Simulation summary

- AgScV2O6 (P4/mmm): GGA-PBEsol heat of formation -2.18 eV atom⁻¹
- GeSn3O8 (Cmmm): GGA-PBEsol heat of formation -1.75 eV atom⁻¹
- Ga4Ge (R-3m): GGA-PBE (remark: doubtful: it includes the strain energy of another functional's geometry) heat of formation 0.14 eV atom⁻¹
- NbMo7N8 (P3m1): WC (remark: doubtful: it includes the strain energy of another functional's geometry) heat of formation -0.69 eV atom⁻¹
- PdNiGeSi (Pm): GGA-PBE (remark: doubtful: it includes the strain energy of another functional's geometry) heat of formation -0.42 eV atom⁻¹
- BaSrZrTiO6 (P4/n): LAK (remark: doubtful: it includes the strain energy of another functional's geometry) heat of formation -3.54 eV atom⁻¹
- C16 Zr2Ni (I4/mcm): r²SCAN heat of formation -0.32 eV atom⁻¹; vs experimental value: formation enthalpy -112 kJ/mol (powder, calorimetry)
- Ba2Hf2N3F3 (P-4m2): PET-MAD-S 1.6+D3(BJ) (machine-learned potential) heat of formation -2.66 eV atom⁻¹
- KLaTi2O6 (P4/mmm): MACE-MPA-0 (machine-learned potential) heat of formation -3.19 eV atom⁻¹
- ZrCo4Ga8 (I4/mmm): GGA-PBE heat of formation -0.31 eV atom⁻¹
- V4Ni8CuB2 (I-42m): GGA-PBE heat of formation 0.05 eV atom⁻¹
- TiNbN2 (P4/mmm): GGA-PBEsol heat of formation -1.58 eV atom⁻¹
- GaAlS3 (Imma): GGA-PBEsol heat of formation -0.72 eV atom⁻¹
- Mo2Nb3N5 (R-3m): PET-MAD-S 1.6 (machine-learned potential) heat of formation -0.73 eV atom⁻¹
- BaSrHfTiO6 (F-43m): GGA-PBE heat of formation -3.24 eV atom⁻¹
- In2AuGaP4 (Pmm2): PET-MAD-S 1.6 (machine-learned potential) heat of formation -0.17 eV atom⁻¹
- copper(II) selenide (CuSe) (F-43m): DFT-LDA heat of formation -0.10 eV atom⁻¹; vs experimental value: CuSe (P63/mmc): formation enthalpy -0.205 eV per atom (at 298 K, by calorimetry)
- Li2MgSn (P4/mmm): r²SCAN heat of formation -0.29 eV atom⁻¹
- Hf2Ti3MoN6 (Cm): r²SCAN heat of formation -1.65 eV atom⁻¹
- TiSiC2 (P63mc): PET-OMat-S+D3(BJ) (machine-learned potential) heat of formation -0.07 eV atom⁻¹
- TiNbCo4 (F-43m): PET-OMat-S (machine-learned potential) heat of formation -0.24 eV atom⁻¹
- Zr2MoHfSi4 (Pm): r²SCAN heat of formation -0.71 eV atom⁻¹
- GeSi2C3 (P3m1): GGA-PBE (remark: doubtful: it includes the strain energy of another functional's geometry) heat of formation 0.89 eV atom⁻¹
- Nb4Zn3Ga6Si3 (Pmm2): DFT-LDA (remark: doubtful: it includes the strain energy of another functional's geometry) heat of formation -0.32 eV atom⁻¹